NaCl-type MgSe by WC (remark: doubtful) → orientationally averaged effective hole mass (harmonic average) 0.341 m0
HfTi3O8 (C2/m), -1.5% [001] uniaxial strain by PET-OMat-S+D3(BJ) (machine-learned potential) → atomic volume 11.0 A^3/atom
NiCuAl2 (P-6m2) by DFT-PBEsol → calculated band-gap energy 0.00 eV
simple cubic Ge (Pm-3m) by PET-OMAD-S (machine-learned potential) → longitudinal sound velocity vl (polycrystalline) 4.074 km/s, polycrystalline transverse sound velocity 2.030 km/s, Debye temperature from elastic constants 254.7 K; vs expt.: Ge (Fd-3m): longitudinal speed of sound = 5400 m/s, transverse speed of sound = 3.1 km/s (293 K); Ge (diamond, Fd-3m): Debye temperature = 360 K (mean value)
CrV4N5 (R-3m), 8 GPa by DFT-PBEsol → atomic volume 8.3 A^3/atom
ilmenite NaNbO3, -2% [11-20] uniaxial strain by DFT-PBE → strain energy Es 2.320 meV per atom, σ (uniaxial, tension positive) -2.748 GPa
GeSi3 (Cmcm) by DFT-r2SCAN → Voigt–Reuss–Hill shear modulus 66.35 GPa, Young's modulus (Voigt–Reuss–Hill average) 160.1 GPa, polycrystalline Poisson's ratio ν (Hill average) 0.207, empirically predicted hardness HV 10.02 GPa, longitudinal sound velocity vl (polycrystalline) 7.550 km/s
Sn7Si5 (C2) by DFT-PBE (remark: doubtful: the gap is so narrow that the bands may be inverted) → orientationally averaged effective hole mass (harmonic average) 0.057 m0
BaHfNi4Al6 (P6/mmm), -1.2% biaxial strain parallel to (0001) by DFT-PBEsol → N(E) within ~0.4 eV of EF 0.563 states/eV per atom, strain energy Es 2.995 meV per atom, mean biaxial stress (tension positive) -2.574 GPa
TaMo3S7Te (Cm), -1% biaxial strain parallel to (100) by vdW-DF-cx → atomic volume 18.7 A^3/atom
Cd2Hg2S3Se (P3m1) by DFT-r2SCAN → atomic volume 26.6 A^3/atom
ReTe2 (P63/mmc) by DFT (LDA) (remark: doubtful: it includes the strain energy of another functional's geometry) → ΔHf 0.25 eV per atom
fcc Fe by PW91 (remark: not the ground state) → N(E) within ~0.2 eV of EF 1.790 states/eV per atom, average electron speed at the Fermi level 3.479 10⁵ m/s, largest local magnetic moment (spin contribution) 0.000 μ_B; vs expt.: ordered moment = 0.7 μB (γ (fcc), for Fe, approximate, metastable γ-Fe at low temperature)
TaTiCo6 (P4/mmm) by DFT-PBE → ΔHf -0.24 eV per atom
SnSi5C6 (R3), +0.8% biaxial strain parallel to (0001) by MACE-MPA-0 (machine-learned potential) → atomic volume 11.6 A^3/atom
15R-SiC (R3m) by DFT-PBEsol → unit-cell edge length a 2.930 angstrom, cell length c 42.62 angstrom, mass density 3.152 g/cm³, avg. NN distance rNN 1.834 angstrom, minimum nearest-neighbour distance for Si 1.827 angstrom; vs expt.: a = 3.073, c = 37.7 Å (15R1 (cchch stacking), hexagonal axes), density = 3.21 g/cm³ (15R)
AuCu2I3 (P3m1), +2.4% [11-20] uniaxial strain by PBE+D4 → effective mass of electrons 0.10 m0
zinc-blende AlP (F-43m), -1.6% biaxial strain in the (001) plane by DFT-PBE → mass density 2.339 g/cm³, avg. NN distance rNN 2.374 angstrom, shortest center-to-vertex distance in the Al coordination polyhedron 2.374 angstrom, maximum first-shell bond length around aluminum 2.374 angstrom, (001) out-of-plane strain 1.538 %; vs expt.: unstrained AlP (F-43m): density = 2.42 g/cm³
Mn3HgSTe3 (P3m1) by DFT-PBEsol → atomic volume 28.7 A^3/atom
Heusler MnPd2Ge (Fm-3m), +3% biaxial strain parallel to (001) by DFT-PBEsol → calculated band-gap energy 0.00 eV
Ti2CdPb (Pmmm), +0.75% biaxial strain parallel to (001) by DFT-PBEsol → calculated band-gap energy 0.00 eV
W2NbCN2 (Pm) by rVV10 → atomic volume 11.6 A^3/atom
corundum-type In2O3, -2.4% biaxial strain parallel to (0001) by HSE06@PBE → calculated lowest direct bandgap 2.768 eV; vs expt.: unstrained In2O3 (Ia-3): band gap = 2.61 eV
hexagonal YAlO3, +1.5% biaxial strain parallel to (11-20) by DFT-PBE → atomic volume 12.2 A^3/atom; vs expt.: unstrained YAlO3 (P63/mmc): volume = 12.34 Å³/atom (diffraction)